molybdenum(IV) oxide (space group Fm-3m); LDA (remark: doubtful: it includes the strain energy of another functional's geometry); E_form -2.11 eV per atom [observed: MoO2 (P21/c): formation enthalpy = -587.9 kJ/mol, or -2.031 eV/atom (298 K, Kubaschewski thermochemical tables)]
Sn3SSe5 (space group R3); PET-OMAD-S+D3(BJ) (machine-learned potential); E_form -0.40 eV per atom
Ga3As2Bi (space group I-4m2); PBE+D3(BJ); E_form -0.14 eV per atom
In2Ga2Se3Te (space group P3m1); PBE (remark: doubtful: it includes the strain energy of another functional's geometry); E_form -0.45 eV per atom
Ta2NbSi6 (space group C222); PBEsol; E_form -0.61 eV per atom
SrVSb2 (space group I4/mmm); PET-OMat-S (machine-learned potential) (remark: not the ground state); E_form -0.42 eV per atom
Pt4S5Se3 (space group Pm); r2SCAN (remark: doubtful: it includes the strain energy of another functional's geometry); E_form -0.43 eV per atom
Pb2PTaO6 (space group Amm2); PBEsol; E_form -1.88 eV per atom
HgSn4S5 (space group I4/mmm); SevenNet-l3i5 (machine-learned potential); E_form -0.33 eV per atom
W2Sn2S5Se3 (space group Cm); rev-vdW-DF2; E_form -0.43 eV per atom
Ta5VN6 (space group P-6); PET-MAD-S 1.6 (machine-learned potential); E_form -1.26 eV per atom
LuSbAs (space group C2); vdW-DF-cx (remark: doubtful: it includes the strain energy of another functional's geometry); E_form -0.75 eV per atom
Sn2GeTe4Se2, nanosheet; LDA (remark: doubtful: it includes the strain energy of another functional's geometry); E_form -0.02 eV per atom
Re4Se3Te5 (space group Pm); rev-vdW-DF2; E_form 0.05 eV per atom
Hg5S3Se2 (space group R3m); PBEsol+D3; E_form -0.20 eV per atom
TiCu (space group R-3m); PET-OMat-S (machine-learned potential); E_form 0.09 eV per atom [observed: TiCu (P4/nmm): formation enthalpy = -22.2 kJ/mol, or -0.115 eV/atom (powder, calorimetry)]
T′-neodymium copper oxide; PBE; E_form -2.57 eV per atom
Mn3Co2PtGe6 (space group Cmmm); AM05 (remark: doubtful: it includes the strain energy of another functional's geometry); E_form -0.21 eV per atom
NiAs-type titanium monoarsenide (space group P63/mmc); MACE-MPA-0 (machine-learned potential); E_form -0.93 eV per atom
Pb2TiNbO6 (space group Pmm2); WC (remark: doubtful: it includes the strain energy of another functional's geometry); E_form -2.23 eV per atom
tetragonal potassium chlorostannate (space group P4/mnc); PBEsol; E_form -1.54 eV per atom [observed: K2SnCl6 (Fm-3m): formation enthalpy = -1518 kJ/mol (single crystal, 298 K)]
GaAlNP (space group P3m1); PET-OMAD-S+D3(BJ) (machine-learned potential); E_form -0.55 eV per atom
gallium monophosphide (space group P63/mmc); AM05 (remark: doubtful: it includes the strain energy of another functional's geometry); E_form -0.02 eV per atom [observed: GaP (zincblende, F-43m): formation enthalpy = -102.5 kJ/mol (300 K)]
SnGe2SiO8 (space group C2/m); PBEsol+D3 (remark: doubtful: it includes the strain energy of another functional's geometry); E_form -2.03 eV per atom
full-Heusler LiIrGa2; LDA; E_form -0.54 eV per atom
Th2Al (space group I4/mcm); SevenNet-0 (machine-learned potential); E_form -0.24 eV per atom
HfZrPdAl (space group F-43m); PBEsol; E_form -0.21 eV per atom
Zn3GeO4 (space group R3m); rVV10; E_form -1.39 eV per atom
RbGaTe2 (space group P63/mmc); PET-OMat-S (machine-learned potential); E_form -0.46 eV per atom
CdIn2GeO4 (space group P-3m1); PBE+D3(BJ); E_form -0.90 eV per atom
LiNi4Au2Cd (space group Pmmm); LDA; E_form 0.08 eV per atom
Na2PdBr3Cl (space group Amm2); PBEsol; E_form -1.16 eV per atom